Computed values

LaMg2Pt2 (P4/mmm, tetragonal) was studied in PBEsol+SOC, where its calculated band gap equals 0.00 eV.
stishovite (SiO2) (P42/mnm) (-3% uniaxial strain along [100]) was studied in B1WC, where its calculated band gap equals 7.54 eV. Experiment gives unstrained SiO2 (P42/mnm) an optical gap of 8.75 eV (single crystal, 290 K, optical absorption threshold).
Within PBEsol, GeSi2Sn (R3m, rhombohedral) ((0001) plane strained biaxially by +2.4%) is found to have a calculated band gap of 0.00 eV.
rutile stannic oxide (P4_2/mnm, tetragonal) (under uniaxial strain of +2.4% in the [100] direction, other dimensions fixed) was studied in DSH, where its calculated band gap equals 3.83 eV. Measurements on unstrained SnO2 (rutile, P42/mnm) find a band gap of 3.7 eV.